First-principles data

According to r²SCAN, Bi12HfO20 (space group I23) (+3.6% biaxial strain in the (001) plane, other dimensions held) has a calculated direct band gap of 3.135 eV. According to r2SCAN0, thiourea phase I (CH4N2S) has a calculated direct band gap of 5.580 eV. At the B3LYP level, LaPtSbO6 (space group P312, #149) (ε_biax = -2.4% in the (10-10) plane) shows a calculated direct band gap of 4.608 eV. According to HSEsol, AgAlSe2 (space group P-4m2) (+3% biaxial strain in the (001) plane, other dimensions held) has a calculated direct band gap of 1.496 eV and a median optical transition energy E_med of 6.145 eV. In the lab, unstrained AgAlSe2 (I-42d) shows a band gap of 2.55 eV. At the rVV10 level, TiZr3SSe7 (space group P3m1) (remark: doubtful: the gap is so narrow that the bands may be crossed or inverted) shows a calculated direct band gap of 0.221 eV. At the DFT-LDA level, In5GaP6 (space group P3m1) shows a calculated direct band gap of 0.298 eV. At the HSE level, GaAl3SbAs3 (space group P3m1) (+1.2% biaxial strain in the (0001) plane) shows a calculated direct band gap of 0.622 eV, a strain energy of 3.317 meV/atom and a mean in-plane stress σ_∥ (positive = tensile) of 1.807 GPa. According to TASK, chalcopyrite CuGaTe2 (space group I-42d) (+3% uniaxial strain along [100]) has a calculated direct band gap of 1.017 eV. As measured, unstrained CuGaTe2 (chalcopyrite, I-42d) has a band gap of 1.24 eV. At the r²SCAN level, MgSiO3 ilmenite (uniaxial [1-100] strain of -4.5%) shows a calculated direct band gap of 7.274 eV. Experimentally, unstrained MgSiO3 (enstatite, Pbca) has a band gap of 8.8 eV (300 K, normal-incidence specular reflectance). At the HSE06+D3(BJ) level, Nb2Sn3S10 (space group C2/m, #12) (+1.5% shear deformation between [010] and [100]) shows a calculated direct band gap of 0.845 eV. At the HSE level, Rb2GeBr2I2 (space group I4/mmm, #139) (ε_biax = -2% in the (001) plane) shows a calculated direct band gap of 1.575 eV, a hole effective mass (harmonic mean over directions) of 0.152 m₀, a strain energy of 4.542 meV/atom and a mean in-plane stress σ_∥ (positive = tensile) of -0.940 GPa. According to HSE, PbTiO3 (space group Amm2, #38) has a calculated direct band gap of 3.525 eV and a hole effective mass (harmonic mean over directions) of 0.458 m₀. According to r2SCAN+D3(BJ), demicheleite-(Br) (BiSBr) (+3.6% equibiaxial strain in (010), other strain components zero) has a calculated direct band gap of 2.405 eV. Measurements on BiSBr (Pnma) find a smallest direct gap of 2.25 eV (nanostructure, optical absorption). At the r2SCAN+rVV10 level, C7H4Cl2O (space group P2_1, #4) shows a calculated direct band gap of 2.844 eV. According to HSE, Tl2SeCl4Br2 (space group I4/mmm, #139) (+3% equibiaxial strain in (001), other strain components zero) has a calculated direct band gap of 3.278 eV, a hole effective mass (harmonic mean over directions) of 1.694 m₀, a strain energy of 3.759 meV/atom and a mean in-plane stress σ_∥ (positive = tensile) of 0.720 GPa. At the evGW@r2SCAN level, ScGe2BiTe5 (space group P3m1, #156) shows a calculated direct band gap of 0.982 eV. At the HSEsol level, Al6Te2Se3S (space group P3m1) (+1% biaxial strain in the (0001) plane) shows a calculated direct band gap of 2.204 eV. According to SCAN, K2SnAs2 (space group Ibam) (+1.6% uniaxial strain along [010], other dimensions held) has a calculated direct band gap of 1.369 eV. At the DFT-LDA level, C7H3F2As (space group P2_1/m, #11) (pressure: 4 GPa) shows a calculated direct band gap of 2.231 eV. According to HSE, BaCaMg4P4 (space group Cmme, #67) has a calculated direct band gap of 1.533 eV. At the HSE level, Cd5S3Se2 (space group Immm) (+2.25% shear strain between [001] and [100]) shows a calculated direct band gap of 0.905 eV, a strain energy of 1.296 meV/atom and a stress in shear of 0.857 GPa. According to r2SCAN+rVV10, C6H4ClN3 (space group P-1, #2) (pressure: 1.5 GPa) has a calculated direct band gap of 2.956 eV. At the r2SCAN+D3(BJ) level, C6H9N3S2 (space group P2_1, #4) (ε_biax = -1.2% in the (001) plane) shows a calculated direct band gap of 2.184 eV. According to HSE, Cs3RhF6 (space group R-3) has a calculated direct band gap of 4.738 eV. At the r²SCAN level, LaSrO2Br (space group I4mm, #107) shows a calculated direct band gap of 3.811 eV. According to GGA-PBEsol, RbKOsO2F4 (space group Cm, #8) (pressure: 16 GPa) has a calculated direct band gap of 1.127 eV. According to HSE, Cd2Be4Se3Te3 (space group P3m1, #156) has a calculated direct band gap of 1.282 eV. At the HSE level, α-PbO2-type SnO2 (space group Pbcn) (-1.5% biaxial strain in the (100) plane) shows a calculated direct band gap of 3.189 eV and a median optical transition energy E_med of 11.05 eV. In the lab, SnO2 (Pbcn) shows a band gap of 3.74 eV (film, optical transmission). According to rVV10, C6I2N4S2 (space group P21/c) (at 6 GPa) (remark: doubtful: the gap is so narrow that the bands may be crossed or inverted) has a calculated direct band gap of 0.335 eV. At the HSE level, CsMg3ZnPAs2 (space group Pmm2) (-1% biaxial strain in the (010) plane) shows a calculated direct band gap of 1.652 eV, a hole effective mass (harmonic mean over directions) of 0.422 m₀ and a median optical transition energy E_med of 4.771 eV. According to PBE0-1/3, Cd4SSe2Te (space group P-4m2, #115) (+1% uniaxial deformation along [001], cell otherwise fixed) has a calculated direct band gap of 2.552 eV. According to DSH, HAlTeO5 (space group C2/c, #15) has a calculated direct band gap of 5.737 eV.